First-principles data

Formula & Space group & Case & Method & Remark & Result & measured \\
\hline
cubic La₃Pb & Pm-3m, cubic & - & PBEsol & - & ρ_calc 8.371 g/cm^3; mean nearest-neighbour distance 3.524 Å; unit-cell edge length a 4.983 Å; average nearest-neighbor distance at the 12-coordinate Pb site 3.524 Å & - \\
t-Se & - & - & WC & - & calculated electronic band gap 0.39 eV & band gap 1.74 eV (hexagonal, 300 K, direct) \\
Ta2W3Ge2Si8 & Fmm2 & +2% biaxial strain in the (001) plane & r2SCAN+SOC & - & average DOS within approximately ±0.4 eV of the Fermi level 0.239 states/eV per atom & - \\
tetragonal Pd₂Si & I4/mmm, tetragonal & - & PBE & - & average volume per atom 15.7 Å³ per atom & Pd2Si (P-62m): volume 13.94 Å³/atom (diffraction) \\
rhombohedral Tl₃SbS₃ & R3m, rhombohedral & - & HSE06 & - & calculated smallest valence-to-conduction band gap at the same k-point 1.674 eV & - \\
orthorhombic SrPbTi₂O₆ & Pmm2, orthorhombic & (010) plane strained biaxially by -1.5% & PBEsol & - & strain energy per atom 4.696 meV atom⁻¹; mean biaxial stress (tension positive) -4.068 GPa & - \\
tetragonal Pb₂ZrTiO₆ & P4mm, tetragonal & -3% axial strain in the [110] direction & PET-MAD-S 1.6 (machine-learned potential) & - & strain energy per atom 6.317 meV atom⁻¹; uniaxial stress (tension positive) -4.722 GPa & - \\
rhombohedral ordered Sn₀.₅Ge₂.₅N₄ & R-3m, rhombohedral & (11-20) plane strained biaxially by -1.6% & r2SCAN & - & strain energy per atom 10.11 meV atom⁻¹; mean biaxial stress (tension positive) -9.171 GPa & - \\
La2Sc3N5 & Immm & - & PET-OMAD-S (machine-learned potential) & - & average volume per atom 13.7 Å³ per atom & - \\
tetragonal CrFeHgZn & P4mm, tetragonal & pressure: 4 GPa & PBEsol & not the ground state & average volume per atom 14.2 Å³ per atom & - \\
tetragonal Pb₃Hf₂TiO₉ & P4/mmm, tetragonal & pressure: 8 GPa & PBE & - & volumetric change -4.267 % & - \\
hexagonal LiAg₂ & P-62m, hexagonal & -1.2% axial strain in the [1-100] direction & MACE-MPA-0 (machine-learned potential) & - & average volume per atom 16.8 Å³ per atom & - \\